Simulation summary

Pd3Pt7 in C2/m, monoclinic; r²SCAN; elastic stiffness C46 -1.4 GPa
Ba2MgBiSb in Cmc2_1, orthorhombic, Bi-site C (C_Bi); DD-RSH-CAM; (+1/0) charge transition level above the VBM 0.10 eV; donor ionization energy (+1/0) 1.15 eV; acceptor ionization energy (0/−1) 0.81 eV; (0/−1) charge transition level below the CBM 0.44 eV
stannite Cu2CdGeSe4 in I-42m, tetragonal; GW (G₀W₀@HSE06); theoretical VBM–CBM gap 1.12 eV [lab value: band gap 1.14 eV (powder, external quantum efficiency edge)]
Na2CuP in Cmcm; HSE06 with spin–orbit coupling; intrinsic Seebeck coefficient at 600 K -575 μV/K; intrinsic Seebeck coefficient at 900 K -432 μV/K
La3Mg3PtAu2 in P-62m, hexagonal, gold-197 Mössbauer spectra; r²SCAN; ΔEQ(Au) 3.04 mm/s; Vzz(Au) 28.6 ×10²¹ V/m²; ηQ(Au) 0.00
Mn3Al in I4/mmm, tetragonal; r2SCAN with spin–orbit coupling; magnetic anisotropy constant K 1.26 MJ/m³; E_MAE 0.14 meV per magnetic atom; magnetocrystalline anisotropy field μ₀H_A 7.2 T; magnetic hardness parameter κ 2.87; BH_max limit 38 kJ/m³
U4RuPt in P1; r²SCAN; Vzz(Pt) 18.1 ×10²¹ V/m²; ηQ(Pt) 0.46
Pd9Pt2Zn in P4/mmm, tetragonal; r2SCAN with spin–orbit coupling; m_orb(Pt) for M ∥ c 0.119 μB; orbital moment of Pt for a-axis magnetisation 0.165 μB
Rh2MnIn in Fm-3m, cubic; r2SCAN with spin–orbit coupling; μ_orb of Rh (spins ∥ [1 1 −1]) 0.006 μB; μ_orb of Mn (spins ∥ [1 1 −1]) 0.020 μB; μ_orb of Rh (spins ∥ [1 −1 0]) 0.009 μB; μ_orb of Mn (spins ∥ [1 −1 0]) 0.021 μB
CaPd2PtB in P4/mmm; r²SCAN; Vzz(Pt) -18.1 ×10²¹ V/m²; ηQ(Pt) 0.00
a-Nb2Sr2O7 deposited on Si; r2SCAN with hybrid band edges (remark: a learned potential made the glass; this method failed its lab check); CBO (barrier for electrons) 1.135 eV
Hg5Se4S in R3m, rhombohedral, p-type conduction; r2SCAN with spin–orbit coupling (remark: The undoped crystal's own electrons and holes change the coefficient by 10 μV/K or more up to 10¹⁹ per cm³ at 300 K, up to 10²⁰ at 600 K and up to 10²⁰ at 900 K, and the second set's often at heavier doping and lower temperature too. Those values, of which some even have their sign reversed, hang on the overlap, and on giving electrons and holes the same relaxation time. r2SCAN can close a real gap); peak thermoelectric power factor per relaxation time at 900 K 38 ×10¹⁰ W/(m K² s)
FeAuO in Cm, monoclinic; r²SCAN; elastic stiffness C25 2.0 GPa
Tl2Cu2SnS4 in Ibam, on the r2SCAN structure; G₀W₀@r2SCAN; theoretical direct band gap 1.61 eV
Sr4Pt3Au in Pmm2, orthorhombic, gold-197 Mössbauer spectra; r²SCAN; ΔEQ(Au) 2.26 mm/s; Vzz(Au) 20.7 ×10²¹ V/m²; ηQ(Au) 0.39
La2MgIr2 in P4/mbm, tetragonal; r²SCAN; Vzz(Ir) 15.4 ×10²¹ V/m²; ηQ(Ir) 0.64; Ir NQCC (absolute value) 304 MHz; highest-frequency Ir NQR line 162 MHz